defect chalcopyrite Ga2ZnSe4
functional: HSEsol
calculated minimum direct band gap: 2.50 eV
density ρ: 5.26 g/cm3
energy relative to the most stable decomposition products: -28 meV per atom
observed: band gap = 2.2 eV (defect chalcopyrite, 298 K, approximate), density = 5.21 g/cm³ (defect chalcopyrite, structure type marked uncertain)

ZnMgK2Sb2 (space group #115)
functional: hybrid DFT (HSE06)
calculated minimum direct band gap: 0.79 eV

LiSeCN (space group #62)
functional: DFT (r2SCAN)
calculated minimum direct band gap: 3.66 eV

NaLiBe2N2 (space group I4/mcm)
functional: hybrid DFT (HSE06)
calculated minimum direct band gap: 3.60 eV

CaCdS2 (space group P3m1)
functional: HSEsol
calculated minimum direct band gap: 2.59 eV
density ρ: 3.75 g/cm3
energy relative to the most stable decomposition products: 115 meV per atom

BiKS2 (space group #166)
functional: hybrid DFT (HSE06)
calculated minimum direct band gap: 2.46 eV
observed: BiKS2 (alloy, Fm-3m): band gap = 1.23 eV (diffuse reflectance)

BiSbS3 (space group #62)
functional: hybrid DFT (HSE06)
calculated minimum direct band gap: 1.79 eV

Co2P4O13 (space group #11)
functional: r2SCAN+U
calculated minimum direct band gap: 0.33 eV

Al3BC3 (space group P63)
functional: hybrid DFT (HSE06)
calculated minimum direct band gap: 2.51 eV

CdI2-type MgBr2 (space group P-3m1)
functional: hybrid DFT (HSE06)
calculated minimum direct band gap: 5.60 eV
observed: band gap = 8.2 eV

CsICl2 (space group #205)
functional: hybrid DFT (HSE06)
calculated minimum direct band gap: 3.71 eV

BiLuCl6 (space group #149)
functional: hybrid DFT (HSE06)
calculated minimum direct band gap: 5.23 eV
density ρ: 3.41 g/cm3
energy relative to the most stable decomposition products: -2 meV per atom

AlAs
functional: HSEsol
calculated minimum direct band gap: 2.90 eV
density ρ: 3.75 g/cm3
energy relative to the most stable decomposition products: -606 meV per atom
observed: smallest direct gap = 3.1 eV, density = 3.76 g/cm³ (cubic, 300 K)

NaAu3O2 (space group Ibam)
functional: hybrid DFT (HSE06)
calculated minimum direct band gap: 1.77 eV
density ρ: 10.88 g/cm3
energy relative to the most stable decomposition products: 144 meV per atom

VCr2O5 (space group #9)
functional: r2SCAN+U
calculated minimum direct band gap: 0.79 eV

Li2MgRuH6 (space group P-31m)
functional: hybrid DFT (HSE06)
calculated minimum direct band gap: 3.87 eV

IrCl2F4 (space group P-1)
functional: hybrid DFT (HSE06)
calculated minimum direct band gap: 2.05 eV
density ρ: 3.34 g/cm3

PbBrCl (space group #189)
functional: hybrid DFT (HSE06)
calculated minimum direct band gap: 3.62 eV

PdK2Br3Cl (space group #38)
functional: hybrid DFT (HSE06)
calculated minimum direct band gap: 2.52 eV

(S2F3)(AsF6) (space group P21)
functional: r2SCAN+D4
calculated minimum direct band gap: 3.67 eV

MnNiYO4 (space group #4)
functional: r2SCAN+U+rVV10
calculated minimum direct band gap: 1.96 eV

TiPbBa2O5 (space group #99)
functional: r2SCANh
calculated minimum direct band gap: 2.88 eV
density ρ: 7.20 g/cm3
energy relative to the most stable decomposition products: 124 meV per atom

Ru3Cr3Sr5O17 (space group #8)
functional: DFT (r2SCAN)
calculated minimum direct band gap: 0.38 eV

KCsCl2 (space group #225)
functional: r2SCAN0
calculated minimum direct band gap: 7.54 eV
density ρ: 3.18 g/cm3
energy relative to the most stable decomposition products: 63 meV per atom

tetragonal YLiO2
functional: hybrid DFT (HSE06)
calculated minimum direct band gap: 5.95 eV

BaCaVO4 (space group P4/nmm)
functional: r2SCAN+U
calculated minimum direct band gap: 1.17 eV

Cr2O3 (space group #167)
functional: hybrid DFT (HSE06)
calculated minimum direct band gap: 4.59 eV
density ρ: 5.25 g/cm3
observed: density = 5.21 g/cm³ (specific gravity); Cr2O3 (corundum, R-3c): smallest direct gap = 3.2 eV (film, 300 K, UV-Vis-IR absorption)

BeMgP2O7 (space group #1)
functional: hybrid DFT (HSE06)
calculated minimum direct band gap: 7.50 eV
density ρ: 2.46 g/cm3
energy relative to the most stable decomposition products: 43 meV per atom

BiNaRb2F6 (space group #225)
functional: hybrid DFT (HSE06)
calculated minimum direct band gap: 6.52 eV

Zr2YLiO6 (space group #31)
functional: hybrid DFT (HSE06)
calculated minimum direct band gap: 5.52 eV

Rb2LiAlF6 (space group Fm-3m)
functional: r2SCAN0
calculated minimum direct band gap: 11.49 eV
density ρ: 4.09 g/cm3
energy relative to the most stable decomposition products: 22 meV per atom

BeBa2P2 (space group #72)
functional: hybrid DFT (HSE06)
calculated minimum direct band gap: 1.23 eV